Calculated properties

| compound | space group | case | theory | remark | result | observed |
|---|---|---|---|---|---|---|
| CaTe | P63/mmc | - | GGA-PBEsol | - | static k value 8.4 | - |
| SnPt2Se6 | P-3m1 | - | PET-OMat-S (machine-learned potential) | doubtful: it includes the strain energy of another functional's geometry | ΔH_f -0.36 eV/atom | - |
| Zr4Cr3N7 | C2/m, #12 | - | AM05 | doubtful: it includes the strain energy of another functional's geometry | ΔH_f -1.17 eV/atom | - |
| ordered Zr0.5Ti0.5N | P4/mmm, #123 | under 1.5 GPa | r²SCAN | without LO-TO splitting | ω_max(Γ) 571 1/cm | - |
| MgLaLuO4 | I4mm | - | r2SCAN+rVV10 | - | conduction-band effective mass 0.54 m0 | - |
| ZrNbNi2Si4 | Pmmm, #47 | - | DFT-LDA | - | density of states within about 0.2 eV of the Fermi energy 0.881 states/eV per atom | - |
| 19H-SiC | - | ε_[0001] = +4.5%, uniaxial | GGA-PBEsol | - | conduction-band effective mass 0.41 m0 | unstrained SiC (alpha, wurtzite, P63mc): electron mass = 0.6 m_e (300 K) |
| MgGeN2 | P3m1, #156 | ε_[0001] = +1.5%, uniaxial | WC | - | computed energy band gap 0.25 eV | MgGeN2 (Pna21): band gap = 4.28 eV (film, optical transmittance) |
| NaLiNb2O6 | R3, #146 | ε_[0001] = -1.6%, uniaxial | HSE06@PBE | - | computed minimum direct band gap 5.240 eV | - |
| NaBiO2 | P4mm, #99 | - | vdW-DF-cx | doubtful: it includes the strain energy of another functional's geometry | ΔH_f -1.29 eV/atom | - |
| SnGeSiS6 | Cc, #9 | (001) plane strained biaxially by -3%, remaining dimensions unchanged | GGA-PBE | - | E(ε) − E(0) 7.659 meV per atom; average in-plane stress (σ_xx + σ_yy)/2 (tensile > 0) -1.590 GPa | - |
| AgCu2Sn | P4/mmm | - | DFT-LDA | - | density of states within about 0.2 eV of the Fermi energy 0.281 states/eV per atom; mean Fermi velocity ⟨v_F⟩ 11.17 10⁵ m/s | - |